Calculated properties

Compound, Space group, Case, Theory, Remark, Result, experiment
orthorhombic CoPtCu2, Cmmm, -, MACE-MPA-0 (machine-learned potential), -, incompressibility 167 GPa, -
hexagonal ZnS, P6_3mc, -0.8% (11-20) biaxial strain, GLLB-SC, -, computed Eg^dir 3.776 eV, "unstrained ZnS (β, F-43m): band gap = 3.66 eV"
trigonal CoCuSbP, P3m1, -1% (11-20) biaxial strain, RPBE, -, density of states N(E) averaged over approximately EF ± 0.2 eV 0.545 states/eV per atom; average Fermi velocity 4.837 10⁵ m/s; strain energy per atom 1.347 meV/atom; half-trace of the in-plane stress tensor (compression negative) -1.338 GPa, -
NaLiV4O10, Pm, -, PBE+U, -, magnetic moment per atom 0.1 Bohr magnetons per atom, -
hexagonal TiMoGe2, P-6m2, +1.6% (0001) biaxial strain, SevenNet-l3i5 (machine-learned potential), -, volume per atom 16 Å^3/atom, -
tetragonal CaTiO3, P4mm, -, PBE, without LO-TO splitting, top zone-centre optical mode 716 cm^-1, -
Y3AlN4, I4/mmm, Immm order with 50% unlike pairs, WC, doubtful: it includes the strain energy of another functional's geometry, energy relative to the Cmmm ordering 23.50 meV/atom, -
monoclinic YGaAl4N6, Cm, +1.5% (100) biaxial strain, PBEsol, -, computed Eg^dir 2.758 eV, -
tetragonal LuScAlN3, I4mm, -, PBE, -, volume per atom 11 Å^3/atom, -
cubic ErNiBi, F-43m, lattice parameters set to ScNiBi values, LDA, doubtful, density of states N(E) averaged over approximately EF ± 0.2 eV 5.560 states/eV per atom; near-EF spin polarization -97.49 %, -
TiSeTe, -, 2D form, RPBE, doubtful, EA 5.0 eV, -
trigonal HgGe2Br6, P-3m1, -, vdW-DF, -, volume per atom 32 Å^3/atom, -
cubic SrBaRu2O6, Fm-3m, at a pressure of 4 GPa, PBE, -, lattice parameter a 7.944 Å; ρ 6.931 g cm⁻³; nearest-neighbor distance averaged over all atoms 2.151 Å; shortest O–neighbor distance in the first coordination shell 1.986 Å; maximum distance from O to its first-shell neighbors 1.986 Å; (V − V0)/V0 -2.298 %, -
hexagonal WReS2Se2, P-6m2, -, r2SCAN, -, density of states N(E) averaged over approximately EF ± 0.2 eV 0.377 states/eV per atom, -
monoclinic Zr5CN4, C2/m, +0.8% (100) biaxial strain, r2SCAN, -, lattice parameter a 10.79 Å; lattice parameter b 3.288 Å; unit-cell edge length c 8.060 Å; ρ 7.011 g cm⁻³; nearest-neighbor distance averaged over all atoms 2.285 Å; shortest Zr–neighbor distance in the first coordination shell 2.272 Å, -
NiAgCu2, I-4m2, "+2.4% uniaxial strain along [110], other dimensions held", PBEsol, -, "density of states N(E) averaged over approximately EF ± 0.2 eV 0.477 states/eV per atom; average Fermi velocity 5.635 10⁵ m/s; strain energy per atom 4.806 meV/atom; σ (uniaxial, tension positive) 5.209 GPa", -
FeCoNi2B4, Pmm2, +4.5% shear strain between [100] and [010], PBE, -, density of states N(E) averaged over approximately EF ± 0.2 eV 0.456 states/eV per atom; near-EF spin polarization 2.53 %; maximum spin magnetic moment on a single atom 1.217 Bohr magnetons; strain energy per atom 7.619 meV/atom; σ_shear 6.792 GPa, -
tetragonal ordered Cd0.2Zn0.8Se, I-4m2, "+0.75% shear, axes [110] and [001]", PBE, -, hole effective mass (harmonic mean over directions) 0.205 m₀; strain energy per atom 0.142 meV/atom; σ_shear 0.240 GPa, -
wurtzite InP, -, -, GW (G₀W₀@PBE), -, computed Eg^dir 0.964 eV, "InP (P63mc): band gap = 1.42 eV (nanostructure, 300 K, photoluminescence)"
wurtzite AlN, P6_3mc, -, HSE06, -, computed Eg^dir 5.552 eV, "band gap = 6.28 eV (wurtzite, 300 K)"
L12 MnPd3, Pm-3m, -, WC, -, density of states N(E) averaged over approximately EF ± 0.2 eV 0.980 states/eV per atom; average Fermi velocity 3.305 10⁵ m/s; near-EF spin polarization -4.55 %; maximum spin magnetic moment on a single atom 3.732 Bohr magnetons, "MnPd3 (long-period Cu3Au-type superlattice, I4/mmm): ordered moment = 4.1 μB (powder, for Mn, neutron diffraction)"
orthorhombic HfZr2MoO8, Pmm2, -, CHGNet 0.3.0 (machine-learned potential), -, volume per atom 11 Å^3/atom, -
orthorhombic FeCoB, Fmmm, -, PBE, -, volume per atom 9 Å^3/atom, -
cubic MgLu4Ni, F-43m, -, PBE, -, magnetic moment per atom 0.0 Bohr magnetons per atom, -